crystal; space group; theory; average volume per atom [Å3/atom]; lab value
NiPd5; P4/mmm; r2SCAN; 14.3; -
W₂CuAl₅; P4̄m2, #115; r2SCAN+rVV10; 14.3; -
Na3Pd4H9; R-3m; r2SCAN; 9.5; -
NaGaGe₂O₆ clinopyroxene; -; HSE06; 11.5; volume 11.46 Å³/atom (293 K, diffraction)
Ta2Rh3Pd3; Pmmm; r2SCAN; 14.8; -
Nb3N2; Immm; HSE06; 12.2; -
In₂SbAs; P4̄m2, #115; r2SCAN+rVV10; 31.3; -
Na₁₅Pt₈InH₁₆F₆₄; C2, #5; r2SCAN; 11.7; -
LiTl₇S₈O₂₄F₈; Cm, #8; HSE06; 17.6; -
NaAgO; I4/mmm, #139; r2SCAN; 17.0; volume 17.43 Å³/atom (diffraction)
CaNd3Pt8; R3m; r2SCAN; 19.2; -
CuSn₂As₃; Cc, #9; PBEsol; 25.3; -